Simulation summary

GFN1-xTB (tight binding) gives In$_{3}$PAs$_{2}$ (Pmm2) an average volume per atom of 28 Å3/atom.

MACE-MPA-0 (machine-learned potential) gives NbCoSi (P-62m) a Voigt–Reuss–Hill shear modulus of 106.8 GPa, a modulus of elasticity (Hill average) of 275.6 GPa, an elastic tensor component C$_{11}$ of 316.6 GPa, an elastic tensor component C$_{12}$ of 142.8 GPa, an elastic tensor component C$_{13}$ of 185.5 GPa and an elastic tensor component C$_{33}$ of 325.2 GPa.

In the lab, unstrained AlN (wurtzite, P63mc) shows a static permittivity of 9.14 (average). AM05 gives rocksalt AlN (biaxially strained by -1.2% in the (001) plane) a low-frequency dielectric constant of 17.

PBEsol predicts that MgBiS$_{2}$I (C2/m) has an average volume per atom of 25 Å3/atom.

LDA gives MgMo$_{2}$S$_{4}$ (Fd-3m) a computed bandgap energy of 0.0 eV.

HSE06 predicts that Hg2Zn3SSe4 (R3m) (+2.4% biaxial strain in the (11-20) plane) has a computed direct band gap of 0.601 eV, a total energy per atom referenced to zero strain of 9.222 meV/atom and a mean biaxial stress (tension positive) of 2.441 GPa.

MACE-MPA-0 (machine-learned potential) predicts that In$_{4}$AlAs$_{3}$Sb$_{2}$ (R3m) (biaxially strained by -1.5% in the (0001) plane) has a softest optical mode frequency at q = 0 (negative if unstable) of 26.36 cm⁻¹.

In experiments on LiAg (Pm-3m), the volume is 15.90 Å³/atom (diffraction). r2SCAN predicts that LiAg (R-3m) has an average volume per atom of 16 Å3/atom.

HSEsol predicts that LiZrSe$_{2}$ (P-3m1) has a softest optical mode frequency at q = 0 (negative if unstable) of 149.9 cm⁻¹.

HSE03 predicts that ordered Cs$_{0.5}$Rb$_{1.5}$Te (P-4m2) has a computed direct band gap of 2.419 eV.

r2SCAN+D3(BJ) predicts that BeZn$_{4}$S$_{5}$ (I-4m2) (under biaxial strain of +2.4% in the (001) plane, other dimensions fixed) has an ε$_{∞}$ (isotropic average) of 5.321, a long-wavelength index of refraction (isotropic average) of 2.307 and a refractive index difference n$_{e}$ − n$_{o}$ of -0.005.

HISS predicts that Zn$_{2}$TiGeO$_{6}$ (R3) has an isotropic aggregate V$_{P}$ of 8.081 km s⁻¹, a transverse acoustic velocity v$_{T}$ in polycrystalline form of 4.376 km s⁻¹ and a Debye temperature from elastic constants of 683.0 K.

r2SCAN predicts that Rb$_{3}$LaI$_{6}$ (C2/m) (remark: doubtful) has a reciprocal of the direction-averaged inverse hole effective mass of 6.676 m0.

r2SCAN predicts that HfPbO$_{4}$ (I-4m2) has a crystallographic density D$_{x}$ of 8.305 g/cm³, an average nearest-neighbor distance of 2.093 Å, a unit-cell edge length a of 4.014 Å, a lattice parameter c of 11.16 Å and a mean distance d$_{avg}$ of the 6 nearest atoms from the Pb site of 2.169 Å.

PET-OMat-S+D3(BJ) (machine-learned potential) predicts that InSbS$_{3}$ (Cmc2$_{1}$) (+2.4% [010] uniaxial strain) has a total energy per atom referenced to zero strain of 1.452 meV/atom and a tension-positive uniaxial stress of 0.773 GPa.

PBEsol gives BaGa$_{2}$Sn$_{3}$ (P6/mmm) an elastic tensor component C$_{11}$ of 48.54 GPa, an elastic tensor component C$_{12}$ of 37.45 GPa, an elastic tensor component C$_{13}$ of 43.31 GPa, an elastic tensor component C$_{33}$ of 52.81 GPa, an elastic tensor component C$_{44}$ of -2.46 GPa and a direction-averaged Drude plasma frequency of 6.238 eV.

PET-MAD-S 1.6 (machine-learned potential) gives ScGa$_{3}$Al$_{4}$N$_{8}$ (P3m1) a bulk modulus B of 189 GPa.

r2SCAN+rVV10 gives NiAu (P4/nmm) (under 4 GPa pressure) a magnetization M of 0.3 Bohr magnetons per atom.

HSE06 gives Ta$_{2}$W$_{3}$ (R-3m) a softest optical mode frequency at q = 0 (negative if unstable) of 154.2 cm⁻¹.

M06-SX gives CdGa$_{4}$Bi$_{4}$Te (R3m) a computed bandgap energy of 0.0 eV.

HSE06 predicts that MgLu2HfO6 (R-3) has a computed bandgap energy of 6.0 eV.

Experiment gives CsScS2O8 (phase not stated) a formation enthalpy of -2592 kJ/mol, or -2.239 eV/atom. PBEsol gives CsScS$_{2}$O$_{8}$ (P-3m1) an E$_{form}$ of -2.2 eV/atom.

LDA predicts that ZnTe (P6$_{4}$22) (biaxially strained by +2.4% in the (11-20) plane) has a softest optical mode frequency at q = 0 (negative if unstable) of 47.35 cm⁻¹.

LAK predicts that CaZrO$_{3}$ (R-3c) has a computed bandgap energy of 4.6 eV.